First-principles data

zincblende vanadium(III) nitride by TPSS → mean atomic volume 11.0 Å^3/atom; vs lab value: VN (Fm-3m): volume 8.79 Å³/atom (diffraction)